Computed values

rhombohedral NbLiN2 (R-3m, No. 166) by HSE06@PBE → calculated E_g 2.0 eV
HfZrO3Te (Pmm2) by DFT-LDA → calculated E_g 0.8 eV
(11-20)-oriented rhombohedral ordered Cd0.5Hg0.5Te surface (R3m, No. 160), 7.1 Å slab by HSE → calculated E_g 1.7 eV
rhombohedral Bi2PbTe4 (R3m, No. 160) by HSE (remark: doubtful: the gap is so narrow that the bands may be crossed or inverted) → calculated E_g 0.1 eV [experiment: Bi2PbTe4 (R-3m): band gap = 0.23 eV (an indirect gap, at 17 K, by angle-resolved photoemission, on a single crystal)]
(11-20)-oriented rhombohedral ordered ZnS0.5Se0.5 surface (R3m, No. 160), 4.0 Å slab by HSE06@PBE → calculated E_g 3.6 eV
AgInSn (Amm2), (010) surface, 6.9 Å film by GGA-PBEsol → calculated E_g 0.0 eV
(001)-oriented cubic AlAs surface (Pa-3, No. 205), 3.5 Å slab by HSE06@PBE → calculated E_g 2.6 eV [experiment: bulk AlAs (F-43m): band gap = 2.17 eV (298 K)]
trigonal Zn2Cd2S3Te (P3m1, No. 156) by PBEsol+D3 → calculated E_g 0.0 eV
graphite (C) (P63/mmc, No. 194), sheet, thickness of 4 layers by rSCAN → calculated E_g 0.0 eV [experiment: C (P63/mmc): band gap = 0.0 eV (film, 1 layer, electrical transport in field-effect transistors)]
TiCoSi (Pnma), (001) surface, 10.4 Å film by RPBE → calculated E_g 0.0 eV
(11-20)-oriented trigonal ZnHgSeTe surface (P3m1, No. 156), 8.5 Å slab by r²SCAN → calculated E_g 1.5 eV
GaAl2P3 (Imm2) by r²SCAN → calculated E_g 1.9 eV
tungstenite (WS2) (P63/mmc, No. 194), sheet, thickness of 5 layers by DFT-LDA → calculated E_g 0.9 eV [experiment: WS2 (2H monolayer, P63/mmc): optical gap = 1.95 eV (monolayer, film, 280 K, photoluminescence)]
rhombohedral Ag6InLiO4 (R-3m, No. 166) by DFT-LDA → calculated E_g 0.7 eV
(11-20)-oriented hexagonal CuLiS surface (P63/mmc, No. 194), 5.8 Å slab by B3LYP → calculated E_g 3.5 eV [experiment: CuLiS (phase not stated): optical gap = 2.5 eV (forbidden direct transition assumed, sputtered film, optical transmission and reflection)]
(010)-oriented monoclinic ordered Sb2Se1.5Te1.5 surface (C2/m, No. 12), 4.1 Å slab by GGA-PBEsol → calculated E_g 1.3 eV [experiment: bulk Sb2Se1.5Te1.5 (alloy): optical gap = 0.09 eV (optical properties)]
NiCu, (101) film, about 8 Å thick ({111} on the underlying cubic axes), with Ag for the outermost Cu by RPBE → calculated E_g 0.0 eV
PbZnO2 (P4mm) by GGA-PBE → calculated E_g 1.5 eV
monoclinic Sc3Li2NaN3Cl3 (Cm, No. 8) by HSE → calculated E_g 4.8 eV
(101)-oriented tetragonal AlKTe2 surface (I4/mcm, No. 140), 8.0 Å slab by HSE06@PBE → calculated E_g 2.7 eV
monoclinic Sn2TiZrSe8 (P2/m, No. 10), sheet, thickness of 2 layers by PBE+D3(BJ) → calculated E_g 0.0 eV
monoclinic AlScYN3 (P2/m, No. 10) by r2SCAN0 (remark: doubtful) → calculated E_g 2.4 eV
(110)-oriented monoclinic TaLaO4 surface (C2/m, No. 12), 7.7 Å slab by GGA-PBE → calculated E_g 4.2 eV
(110)-oriented tetragonal VTaC2 surface (P4/mmm, No. 123), 6.5 Å slab by GGA-PBEsol → calculated E_g 0.0 eV
(010)-oriented orthorhombic GaAlPAs surface (Pmc21, No. 26), 20.4 Å slab by HSE06@PBE → calculated E_g 1.7 eV
(100)-oriented tetragonal SnNi2Sc2 surface (P4/mbm, No. 127), 7.1 Å slab by PW91 → calculated E_g 0.0 eV
(110)-oriented chalcopyrite InAgS2 surface (I-42d, No. 122), 6.2 Å slab by GGA-PBEsol → calculated E_g 1.5 eV [experiment: bulk InAgS2 (chalcopyrite, I-42d): band gap = 1.87 eV (direct)]
2H beta-GaSe, sheet, thickness of 2 layers by HSE → calculated E_g 2.4 eV [experiment: GaSe (P63/mmc): band gap = 2.3 eV (film, 3 layers, 77 K, scanning tunnelling spectroscopy)]
tetragonal ZrGeO4 (I41/a, No. 88) by GGA-PBE → calculated E_g 4.0 eV
(010)-oriented monoclinic HgCd5S6 surface (Cm, No. 8), 6.3 Å slab by GGA-PBE → calculated E_g 1.5 eV
2H-PbI2 by r2SCAN+D3(BJ) → calculated E_g 2.6 eV [experiment: band gap = 2.32 eV (hexagonal, 298 K)]
Ca2WN2 (C2/m), (010) surface, 5.2 Å film by RPBE → calculated E_g 0.0 eV